We ran DFT (r2SCAN) on RbLuF4 [Pnma] and found that its net moment is 0.0 μB/atom.
We ran hybrid DFT (HSE06) on Be2 S5 Zn3 [Cm] and found that its net moment is 0.0 μB/atom.
When Cs2 O3 Sn1 [Cmcm] is calculated with DFT (r2SCAN), the volume is 21 Å³/atom.
We ran DFT (r2SCAN) on Cu7 Ge8 Mg1 O24 [P2/m] and found that its shear modulus is 30 GPa and its Young's modulus is 74 GPa.
When PtSiS [P213] is calculated with r²SCAN+D4, the density is 8.73 g/cm³ and the energy above competing phases is 36 meV/atom.
When As2 Te2 W1 [R3m] is calculated with r²SCAN+D4, the net moment is 0.0 μB/atom.
When Fe2 Gd1 Na1 O12 Ti4 [P4$_2$mc] is calculated with r²SCAN+U (remark: without LO-TO splitting), the top optical phonon is 792 cm-1.
We ran DFT-PBEsol on Ag3Sn [Fm-3m] and found that its volume is 18 Å³/atom. In experiments on Ag3Sn (Pmmn), the volume is 18.49 Å³/atom (diffraction).